DFT-PBEsol run on manganese ruthenium arsenide MnRuAs4 (P2/m) finished: polycrystalline longitudinal elastic wave velocity vl = 6.116 km/s, vt (polycrystal) = 3.659 km/s, Debye temperature from elastic constants = 478.8 K
LDA+SOC run on L10 NiFe, ε_biax = +1.5% in the (110) plane finished: net spin moment = 1.58 Bohr magnetons per atom; vs observed: unstrained NiFe (alloy, Fm-3m): saturation moment per atom = 1.64 μB (magnetic induction)
DFT (LDA) run on Li2RhGa intermetallic (F-43m) finished: near-Fermi-level density of states (DOS, window half-width ≈ 0.2 eV) = 0.332 states/eV per atom, ⟨vF⟩ = 7.686 10⁵ m/s
PBE0 run on ZnIn2SiN4 (I-42m), at the lattice parameters of ZnIn2GeN4 finished: theoretical E_gap = 2.60 eV
r²SCAN+rVV10 run on hafnium titanium platinum sulfide HfTiPtS6 (P3m1) finished: cell length a = 3.533 Å, unit-cell parameter c = 16.87 Å, calculated density = 5.588 g/cc, mean nearest-neighbour (NN) spacing = 2.452 Å
DFT (r2SCAN) run on TiSi3O8 (Pmmm) finished: volume = 8.5 Å³/atom
DFT (r2SCAN) run on SnGeO3 (R3) (remark: doubtful: it includes the strain energy of another functional's geometry) finished: formation energy per atom = -1.60 eV atom⁻¹
DFT-PBEsol run on magnesium cadmium zinc selenide MgCd2Zn2Se5 (Imm2) finished: bulk modulus B0 = 56 GPa
vdW-DF3-opt2 run on Sr2Ca2SiGeO8 (C2) (remark: doubtful) finished: directionally averaged hole effective mass (harmonic mean) = 1.908 mₑ
DFT (r2SCAN) run on aluminum bismuth oxide AlBiO3 (C2/m), ε_biax = -1% in the (001) plane finished: volume = 12.1 Å³/atom
r²SCAN+rVV10 run on Sc2Ir3Ga intermetallic (R-3m), at the lattice parameters of Y2Ir3Ga finished: near-Fermi-level density of states (DOS, window half-width ≈ 0.2 eV) = 0.671 states/eV per atom
SevenNet-0 (machine-learned potential) run on Ti3Mo3Ge2Si (P-62m) (remark: without LO-TO splitting) finished: highest-frequency Γ mode without LO–TO splitting = 398 cm^-1